Calculated properties

crystal	experimental value	method	volume [Å³ per atom]
cubic PMW	Pb2MgWO6 (Pnma): volume = 12.90 Å³/atom (diffraction)	r2SCAN	12.7